Computed values

With optPBE-vdW, we obtain for BaGaAlSe4 (P4/nbm, tetragonal) (remark: without LO-TO splitting) a maximum zone-center phonon frequency (no LO-TO splitting) of 375 cm⁻¹.
With DFT-LDA, we obtain for Ge6SiC (P3m1, trigonal) (remark: without LO-TO splitting) a maximum zone-center phonon frequency (no LO-TO splitting) of 656 cm⁻¹.
Calculations on ordered ScSe0.5Te0.5 (R-3m, rhombohedral) with SOGGA (remark: without LO-TO splitting) yield a maximum zone-center phonon frequency (no LO-TO splitting) of 264 cm⁻¹.
With DFT (PBEsol), we obtain for InHOSe (P21/m) (remark: without LO-TO splitting) a maximum zone-center phonon frequency (no LO-TO splitting) of 3291 cm⁻¹.
With DFT-LDA, we obtain for Sc2N (P6_3mc, hexagonal) (remark: without LO-TO splitting) a maximum zone-center phonon frequency (no LO-TO splitting) of 490 cm⁻¹.
With DFT (PBEsol), we obtain for SrAgZnSi2 (I-4m2, tetragonal) (remark: without LO-TO splitting) a maximum zone-center phonon frequency (no LO-TO splitting) of 415 cm⁻¹.
With DFT (PBEsol), we obtain for Pb5Se4Te (R3m) (on the lattice of Hg5Se4Te) (remark: without LO-TO splitting) a maximum zone-center phonon frequency (no LO-TO splitting) of 189 cm⁻¹.
Calculations on In4SnSb (P4/mmm) with PET-OMat-S (machine-learned potential) (remark: without LO-TO splitting) yield a maximum zone-center phonon frequency (no LO-TO splitting) of 92 cm⁻¹.
Calculations on Sr2AgGa (Fm-3m, cubic) with DFT-LDA (remark: without LO-TO splitting) yield a maximum zone-center phonon frequency (no LO-TO splitting) of 128 cm⁻¹.
Calculations on Hf2SSe2Te (P3m1) with r²SCAN+rVV10 (remark: without LO-TO splitting) yield a maximum zone-center phonon frequency (no LO-TO splitting) of 291 cm⁻¹.
Calculations on Au2GeSb (R3m, rhombohedral) with MACE-MPA-0 (machine-learned potential) (remark: without LO-TO splitting) yield a maximum zone-center phonon frequency (no LO-TO splitting) of 120 cm⁻¹.
With r2SCAN meta-GGA, we obtain for BaSrCaFeO5 (Imm2, orthorhombic) (remark: doubtful; without LO-TO splitting) a maximum zone-center phonon frequency (no LO-TO splitting) of 558 cm⁻¹.
Calculations on Ca4Cu3AuGa2 (Cm, monoclinic) ((001)-plane biaxial strain: +2%, cell clamped out of plane) with r2SCAN meta-GGA (remark: without LO-TO splitting) yield a maximum zone-center phonon frequency (no LO-TO splitting) of 199 cm⁻¹.
Calculations on Ra2MgCaSe4 (P2/m, monoclinic) with PET-MAD-S 1.6+D3(BJ) (machine-learned potential) (remark: without LO-TO splitting) yield a maximum zone-center phonon frequency (no LO-TO splitting) of 242 cm⁻¹.
Calculations on W2GeC (P6_3/mmc, hexagonal) (at the lattice parameters of Nb2GeC) with HSE06 hybrid DFT (remark: without LO-TO splitting) yield a maximum zone-center phonon frequency (no LO-TO splitting) of 584 cm⁻¹.
With PBEsol+D3(BJ)-ATM, we obtain for rubidium hexafluorotantalate (Fm-3m, cubic) (remark: without LO-TO splitting) a maximum zone-center phonon frequency (no LO-TO splitting) of 686 cm⁻¹.
Calculations on NbRh2Cu (P4/mmm, tetragonal) with SevenNet-0 (machine-learned potential) (remark: without LO-TO splitting) yield a maximum zone-center phonon frequency (no LO-TO splitting) of 181 cm⁻¹.
Calculations on calcium orthostannate (Pbam, orthorhombic) (at 9 GPa) with DFT (PBEsol) (remark: without LO-TO splitting) yield a maximum zone-center phonon frequency (no LO-TO splitting) of 633 cm⁻¹.
Calculations on beta-copper(I) tetraiodomercurate(II) (I-42m, tetragonal) (+1.5% uniaxial deformation along [001]) with r2SCAN meta-GGA (remark: without LO-TO splitting) yield a maximum zone-center phonon frequency (no LO-TO splitting) of 137 cm⁻¹.
With DFT (PBEsol), we obtain for Ta6WPt (I4/mmm, tetragonal) (remark: without LO-TO splitting) a maximum zone-center phonon frequency (no LO-TO splitting) of 194 cm⁻¹.
Calculations on Mg2LuAs2 (P-3m1, trigonal) with DFT-LDA (remark: without LO-TO splitting) yield a maximum zone-center phonon frequency (no LO-TO splitting) of 294 cm⁻¹.
As measured, BCl (P42/nmc) at ambient pressure has a highest zone-centre phonon of 1302 cm⁻¹ (Raman and infrared spectroscopy). With PET-OMat-S+D3(BJ) (machine-learned potential), we obtain for BCl (P4_2/nmc, tetragonal) (at 1 GPa) (remark: without LO-TO splitting) a maximum zone-center phonon frequency (no LO-TO splitting) of 1386 cm⁻¹.
Calculations on calcium indate (Fd-3m, cubic) with r²SCAN+D3(BJ) (remark: without LO-TO splitting) yield a maximum zone-center phonon frequency (no LO-TO splitting) of 605 cm⁻¹.
With PET-OMAD-S+D3(BJ) (machine-learned potential), we obtain for Mg2CdZnTe4 (Amm2, orthorhombic) (remark: without LO-TO splitting) a maximum zone-center phonon frequency (no LO-TO splitting) of 275 cm⁻¹.
With HSE06 hybrid DFT, we obtain for ScZrRuCo (F-43m, cubic) (remark: doubtful: a missing or small moment may come from starting with too little spin, or none; without LO-TO splitting) a maximum zone-center phonon frequency (no LO-TO splitting) of 267 cm⁻¹.
With SevenNet-0+D3(BJ) (machine-learned potential), we obtain for SnAs2O6F2 (P-3m1, trigonal) (remark: without LO-TO splitting) a maximum zone-center phonon frequency (no LO-TO splitting) of 972 cm⁻¹.
Calculations on InAl2As3 (Imm2) (at 2 GPa) with DFT (PBEsol) (remark: without LO-TO splitting) yield a maximum zone-center phonon frequency (no LO-TO splitting) of 365 cm⁻¹.
With PET-OMat-S (machine-learned potential), we obtain for Nb3IrPt2 (P4/mmm, tetragonal) (remark: without LO-TO splitting) a maximum zone-center phonon frequency (no LO-TO splitting) of 218 cm⁻¹.
With DFT (PBEsol), we obtain for In5Ga2P5As2 (R3m, rhombohedral) (-0.75% (0001) biaxial strain) (remark: without LO-TO splitting) a maximum zone-center phonon frequency (no LO-TO splitting) of 362 cm⁻¹.
Calculations on TaSiC2 (P6_3mc, hexagonal) with r2SCAN meta-GGA (remark: without LO-TO splitting) yield a maximum zone-center phonon frequency (no LO-TO splitting) of 723 cm⁻¹.
With PET-OMat-S (machine-learned potential), we obtain for LaYNi4In2 (P-6m2) (remark: without LO-TO splitting) a maximum zone-center phonon frequency (no LO-TO splitting) of 202 cm⁻¹.
With HSE06 hybrid DFT, we obtain for LaMnCoP2 (I-4m2, tetragonal) (remark: without LO-TO splitting) a maximum zone-center phonon frequency (no LO-TO splitting) of 433 cm⁻¹.